compound; symmetry; system; method; calculated VBM–CBM gap [eV]; expt.
monoclinic AgAuIn3AsTe4; C2; -; r²SCAN+rVV10; 0.55; -
hexagonal Cd3CoCr8S16; P63mc; -; r2SCAN; 1.03; -
cubic MgFeAg2; Fm-3m; -; r2SCAN; 0.00; -
orthorhombic Ga2AlAs3; Imm2; -; HSE06; 1.82; -
cubic Mg3CdTe4; P-43m; -; GW (G0W0@HSE06); 3.48; Mg3CdTe4 (alloy, F-43m): band gap 2.8 eV (film)
Nb2V3Sb4; C2/m; -; r2SCAN; 0.00; -
BaTeO3; P21/m; -; HSE06; 3.89; band gap 3.7 eV (powder, diffuse reflectance)
orthorhombic VCu2Bi; Pmm2; nonmagnetic calculation; r²SCAN+rVV10; 0.00; -